hexagonal DyGa$_3$Pt$_2$ (P6/mmm) | DFT-r2SCAN (remark: 4f moments left out) | net spin moment 0.00 μB/atom
LaBi3S6 (P21/c) | DFT-r2SCAN | optical permittivity ε$_{opt}$ 10.61
tetragonal HgNa (I4/mmm) | DFT-r2SCAN | heat of formation -0.26 eV per atom [experimental value: HgNa (Cmcm): formation enthalpy -46.02 kJ/mol (291 K, thermochemical data quoted from Bichowsky and Rossini)]
AlSnSbO6 (P312) | DFT-HSE06 | calculated band gap 3.64 eV
cubic SrHF (strontium hydride fluoride) (F$\bar{4}$3m) | r²SCAN+rVV10 | net spin moment 0.00 μB/atom
tetragonal Al$_2$PdS$_4$ (I4/m) | DFT-HSE06 | calculated band gap 2.93 eV
rhombohedral KNaO$_3$Te (R3) | r²SCAN+rVV10 | calculated band gap 4.27 eV
hexagonal CsO$_{12}$SeTeV$_3$ (P6$_3$) | DFT-PBEsol | ρ$_{calc}$ 4.45 g/cm³
rhombohedral BCsOS (R3m) | r²SCAN+rVV10 | heat of formation -1.77 eV per atom
orthorhombic Mn$_2$NPY (Cmcm) | DFT-r2SCAN | v$_F$ (rms) 2.40 10⁵ m/s
orthorhombic ordered BaGe$_{2.5}$Si$_{0.5}$ (Amm2) | r²SCAN+rVV10 | maximum plasma frequency 9.23 eV | maximum-to-median ratio of the three principal plasma frequencies 3.3
tetragonal AgAuMn$_2$ (I4/mmm) | DFT-r2SCAN | net spin moment 0.00 μB/atom
β-lithium orthophosphate | DFT-HSE06 | HSE06 bulk modulus 76 GPa | shear modulus (HSE06) 47 GPa | HSE06 Young's modulus 116 GPa
hexagonal CISc$_2$ (P6$_3$/mmc) | DFT-r2SCAN | net spin moment 0.00 μB/atom
benitoite (BaO$_9$Si$_3$Ti) | DFT-r2SCAN (remark: without LO-TO splitting) | highest optical phonon frequency at Γ 1135 1/cm
cubic IrLi$_2$Sn (F$\bar{4}$3m) | DFT-r2SCAN | room-temperature resistivity 9.1 μΩ cm
triclinic CaH$_{12}$HfN$_6$ (P$\bar{1}$) | r²SCAN+rVV10 | net spin moment 0.00 μB/atom
rhombohedral GeMn$_3$Te$_4$ (R$\bar{3}$m) | r²SCAN+rVV10 | electron effective mass 1.00 m0
cubic AgPdSb (F$\bar{4}$3m) | r²SCAN+rVV10 | atomic volume 20.5 Å³ per atom
hexagonal Cd$_2$Lu (P6/mmm) | DFT-PBEsol | ρ(300 K) for 8 nm × 8 nm wire 18.1 μΩ cm
α-sodium orthophosphate | DFT-r2SCAN | ρ$_{calc}$ 2.79 g/cm³ | energy above the convex hull of competing phases -149 meV per atom | cohesion energy 4.62 eV per atom [experimental value: cohesive energy 3550.7 kJ/mol (enthalpy of atomisation at 298.15 K)]
monoclinic AgRhS$_2$ (P2$_1$/m) | DFT-r2SCAN | ρ$_{calc}$ 5.90 g/cm³ | cohesion energy 4.02 eV per atom
hexagonal CsS$_8$W$_4$ (P$\bar{6}$m2) | r²SCAN+rVV10 | maximum plasma frequency 2.20 eV | maximum-to-median ratio of the three principal plasma frequencies 1.0
cubic Pb$_3$Rh$_3$Sn$_4$ (Im$\bar{3}$m) | DFT-r2SCAN | net spin moment 0.00 μB/atom